C8H16Cl2CuHg2N8 (P-1): theory against experiment

Volume. Calculations give 11.63 Å³/atom with r2SCAN+rVV10. In the lab it is 12.41 Å³/atom (293 K, diffraction).